DFT results

| crystal | space group | system | observed | method | result |
|---|---|---|---|---|---|
| Mg3Al2C2S2 | P-3m1 | - | - | r2SCAN+rVV10 | shear modulus 70 GPa; Young's modulus 173 GPa |
| orthorhombic Si2ON2 | Aea2, No. 41 | temperature: 300 | - | HSE06 | lattice thermal conductivity along c at 300 K by the Boltzmann equation in HSE06 81.95 W/(m K) |
| rhombohedral Sn6Bi3Sb | R3m, No. 160 | - | - | r2SCAN+rVV10, from the Fermi surface | mean plasma frequency 7.08 eV |
| orthorhombic Ba2WO5 | Cmc2_1, No. 36 | - | - | r2SCAN | bulk modulus 56 GPa |
| tetragonal Hf4Zr6Rh9AuPb2Bi8 | P-4, No. 81 | - | - | r2SCAN | bulk modulus 132 GPa |
| scheelite-type YAsO4 | I41/a | - | - | Boltzmann equation in r2SCAN | share of the lattice thermal conductivity that is tunnelling between modes at 300 K by the Boltzmann equation in r2SCAN 2.56 %; ratio of the best direction's lattice thermal conductivity to the worst's at 300 K by the Boltzmann equation in r2SCAN 1.44; lattice thermal conductivity in its worst direction at 300 K by the Boltzmann equation in r2SCAN 8.99 W/(m K); mean width of the phonons, as a share of their frequency, at 300 K by the Boltzmann equation in r2SCAN 1.06 %; mean lattice thermal conductivity at 300 K by the Boltzmann equation in r2SCAN 11.61 W/(m K) |
| α-BeH2 | Ibam | - | - | HSE06 | calculated band gap 6.67 eV |
| B3 MgTe | - | - | MgTe (P63mc): volume = 32.42 Å³/atom (diffraction) | HSE06 | volume 33.8 Å³ per atom |